First-principles data

## CsNaLiP (R3m), on the lattice of CsNaLiAs
DFT-LDA results
computed band gap: 0.2 eV

## tetragonal BaMgZn (P4/nmm), cell parameters taken from BaMgAu
r2SCAN meta-GGA results
electron-phonon resistivity at 300 K: 32 uOhm cm

## rhombohedral ordered Hg0.75Zn0.25S (R3m)
HISS results
me*: 0.12 m_0

## Na2MgSiTe4 (I-42m)
TASK results
harmonic mean of the directional hole effective masses: 0.697 m_0

## trigonal BaLaCd2Zn2 (P-3m1)
HSE06 hybrid DFT results
E_f: -0.3 eV per atom

## orthorhombic ordered V2Te0.5Se0.5 (Imma)
r²SCAN+D3(BJ) results
near-Fermi-level density of states (DOS, window half-width ≈ 0.4 eV): 0.769 states/eV per atom
Γ-point frequency of the computational cell's topmost phonon branch: 331.3 cm⁻¹
ΔE_mix vs. P4/nmm V2Se and P4/nmm V2Te: 1.307 meV/atom

## CrVCoSi (F-43m)
SevenNet-0 (machine-learned potential) results
softest optical mode frequency at q = 0 (negative if unstable): -37.03 cm⁻¹

## tetragonal HfTa3Ga4Sb4 (I4mm)
vdW-DF-cx results
remark: doubtful: it includes the strain energy of another functional's geometry
E_f: -0.2 eV per atom

## monoclinic PdSeO3 (P21/m)
rVV10 results
volume per atom: 15 Å³ per atom
experiment: volume 15.14 Å³/atom (193 K, diffraction)

## Zn2Cd4SeTe5 (P3m1)
Stillinger-Weber (force field) results
softest optical mode frequency at q = 0 (negative if unstable): 26.29 cm⁻¹

## hexagonal InGaO3, +1.6% equibiaxial strain in (11-20), other strain components zero
r2SCAN meta-GGA results
⟨dNN⟩: 2.012 Å
distance from indium to the closest atom in its first coordination shell: 2.209 Å
longest In–neighbour distance in the first coordination sphere: 2.227 Å

## SrTiPd2Al (I-4m2)
rVV10 results
E_f: -0.5 eV per atom